Task: estimate the r²SCAN result for AcCdInO4 [Pca21].
Answer: density 8.32 g cm⁻³, formation energy ΔE_cp relative to the most competing phases 81 meV/atom and cohesive energy (E_coh) 4.89 eV per atom

Task: estimate the r²SCAN result for YMnPt [P6̄2m, no. 189].
Answer: highest magnetic moment on any atom 4.10 μB, saturation magnetic polarisation J_s 0.00 T, magnitude of the spin polarisation of the Fermi-level density of states 0.0 % and energy advantage of parallel spin alignment over the best alternative arrangement -63 meV per magnetic atom

In experiments on Cu2SnS3 (Cc), the formation enthalpy is -264 kJ/mol (from its formation enthalpy from sulphides).
Q: What does r²SCAN+rVV10 give for Cu₂SnS₃ [Imm2, no. 44]?
A: The formation energy is -0.43 eV per atom.

Q: What does HSE give for TlFeO2 [R32]?
A: The atomic volume is 16.3 A^3/atom.

Q: What does r²SCAN give for NiUS3 [Pnma]?
A: The atomic volume is 18.6 A^3/atom.

Task: estimate the rev-vdW-DF2 result for Si₃I₃Cl₅ [P1, no. 1].
Answer: magnetic moment 0.00 μB per atom

Q: What does r²SCAN give for TaOsSb [F-43m]?
A: The shear modulus μ is 84 GPa and the Young's modulus is 221 GPa.

Task: estimate the r²SCAN result for LiYTe₂ [P3̄m1, no. 164].
Answer: atomic volume 29.0 A^3/atom

Q: What does r²SCAN+U give for Ac₂Ti₃O₉ [P4/mmm, no. 123]?
A: The formation energy is -3.57 eV per atom.

Measurements on Ca3Fe2Si3O12 (Ia-3d) find a bulk modulus of 157 GPa (andradite, garnet, single crystal, 298 K, adiabatic, 96 mol% andradite).
Task: estimate the r²SCAN+U result for andradite garnet Ca₃Fe₂Si₃O₁₂.
Answer: bulk modulus 155 GPa

Q: What does r²SCAN give for TlYS₂ [R3̄m, no. 166]?
A: The magnetic moment is 0.00 μB per atom.

Q: What does HSE give for CsLaTiO4 [P21]?
A: The magnetic moment is 0.00 μB per atom.